We ran PBEsol on Hf4N in Pm-3m, cubic (remark: without LO-TO splitting) and found that its top optical phonon is 507 cm-1.
When In4P3Sb in Amm2 (+1.5% biaxial strain in the (100) plane, other dimensions held) is calculated with SOGGA (remark: without LO-TO splitting), the top optical phonon is 296 cm-1.
We ran r2SCAN on La3Ga2 in I4/mmm, tetragonal (remark: without LO-TO splitting) and found that its top optical phonon is 126 cm-1.
We ran PBEsol on Pd5Al7 in I4mm (remark: without LO-TO splitting) and found that its top optical phonon is 369 cm-1.
When Ta2Ru3Al in P4/mmm, tetragonal is calculated with PBEsol (remark: without LO-TO splitting), the top optical phonon is 348 cm-1.
We ran SevenNet-0 (machine-learned potential) on Sr3InO in Pm-3m (on the lattice of Ba3InO) (remark: without LO-TO splitting) and found that its top optical phonon is 144 cm-1.
When In4Sb3Bi in P-43m, cubic is calculated with MACE-MPA-0 (machine-learned potential) (remark: without LO-TO splitting), the top optical phonon is 168 cm-1.
We ran PBEsol on SrO3 in Aea2, orthorhombic (+3% shear deformation between [100] and [010]) (remark: without LO-TO splitting) and found that its top optical phonon is 917 cm-1.
We ran r2SCAN on BaSrNi4 in Immm, orthorhombic (remark: without LO-TO splitting) and found that its top optical phonon is 266 cm-1.
We ran optPBE-vdW on WAlS4 in Cmmm, orthorhombic (+1.8% shear deformation between [100] and [001]) (remark: without LO-TO splitting) and found that its top optical phonon is 423 cm-1.
We ran PET-OMAD-S (machine-learned potential) on NaInO2 in R-3m, rhombohedral (remark: without LO-TO splitting) and found that its top optical phonon is 465 cm-1.
When α-ZnP2 in P4_32_12, tetragonal (+4.5% shear deformation between [001] and [100]) is calculated with PBEsol (remark: without LO-TO splitting), the top optical phonon is 476 cm-1.
We ran r2SCAN on SrGa2O4 in P2_1, monoclinic (remark: without LO-TO splitting) and found that its top optical phonon is 791 cm-1.
We ran PBEsol on Pt2CuAl in P4mm (remark: without LO-TO splitting) and found that its top optical phonon is 307 cm-1.
We ran r2SCAN on InGaAl2N4 in P-42m, tetragonal (+0.8% equibiaxial strain in (110)) (remark: without LO-TO splitting) and found that its top optical phonon is 683 cm-1.
We ran r2SCAN on Sn3Ge2Pb in I-4m2, tetragonal (remark: without LO-TO splitting) and found that its top optical phonon is 214 cm-1.
When Cd2HgS3 in P-4m2, tetragonal is calculated with PBEsol (remark: without LO-TO splitting), the top optical phonon is 284 cm-1.
We ran PET-OMat-S (machine-learned potential) on Ga2AlInAs3Sb in Cm, monoclinic (under biaxial strain of +2% in the (100) plane, other dimensions fixed) (remark: without LO-TO splitting) and found that its top optical phonon is 313 cm-1.
When Hf2C in P-3m1 is calculated with r2SCAN (remark: without LO-TO splitting), the top optical phonon is 563 cm-1.
When MnGe in P213 (at 5 GPa) is calculated with CHGNet 0.3.0 (machine-learned potential) (remark: without LO-TO splitting), the top optical phonon is 226 cm-1.
When Mo2PtNi in Pmm2, orthorhombic is calculated with PET-OMat-S (machine-learned potential) (remark: without LO-TO splitting), the top optical phonon is 221 cm-1.
We ran HSE06 on Nb2V3Al in R-3m (remark: without LO-TO splitting) and found that its top optical phonon is 452 cm-1.
When V2CPb in P63/mmc (on the lattice of V2CSn) is calculated with PET-OMat-S (machine-learned potential) (remark: without LO-TO splitting), the top optical phonon is 672 cm-1.
We ran HSE12s on MgScInSi in Pmmm, orthorhombic (remark: without LO-TO splitting) and found that its top optical phonon is 295 cm-1.
When SrCdSi in P63/mmc (on the lattice of SrZnSi) is calculated with r2SCAN (remark: without LO-TO splitting), the top optical phonon is 351 cm-1.
We ran PET-MAD-S 1.6 (machine-learned potential) on Li2InYSe4 in P2/m, monoclinic (remark: without LO-TO splitting) and found that its top optical phonon is 274 cm-1.
When rhombohedral BaBiO3 in R-3, rhombohedral (+1.12% shear deformation between [1-100] and [0001]) is calculated with PBEsol (remark: doubtful: the cells may differ in a second way, such as a distortion that only some of them made, so their differences needn't come from the stated change; without LO-TO splitting), the top optical phonon is 483 cm-1. Experimentally, unstrained BaBiO3 (breathing-distorted perovskite, C2/m) has a highest zone-centre phonon of 565 cm⁻¹ (Raman scattering).
We ran PBEsol on CsPbInCl6 in P312, trigonal (-2.4% [11-20] uniaxial strain, lateral dimensions fixed) (remark: without LO-TO splitting) and found that its top optical phonon is 259 cm-1.
When La4Al3GaO12 in P-1, triclinic is calculated with SevenNet-0 (machine-learned potential) (remark: without LO-TO splitting), the top optical phonon is 707 cm-1.
We ran SevenNet-0 (machine-learned potential) on NaAgPtF6 in P312 (remark: without LO-TO splitting) and found that its top optical phonon is 508 cm-1.
We ran r2SCAN+D3(BJ) on TeAsCl in P6_3mc, hexagonal (uniaxial strain ε = -2.4% along [1-100]) (remark: without LO-TO splitting) and found that its top optical phonon is 267 cm-1.
When NiAs-type ScTe is calculated with r2SCAN (remark: without LO-TO splitting), the top optical phonon is 212 cm-1.